Calculated properties

Calculations on C2 Cr1 N2 Nb3 [P6̄m2] with PBE (remark: not the ground state) yield a cell volume per atom of 11 Å3/atom.

Calculations on cubic GeTe with r²SCAN+rVV10 yield a cell volume per atom of 26 Å3/atom. As measured, it has a volume of 26.81 Å³/atom (diffraction).

Calculations on cadmium magnesium telluride (CdMgTe₂) [P6̄m2] with rev-vdW-DF2 yield a ΔH_f of -0.4 eV atom⁻¹.

With PET-OMat-S (machine-learned potential), we obtain for iron germanide (Fe₇Ge₄) [P6̄m2] a ΔH_f of -0.1 eV atom⁻¹.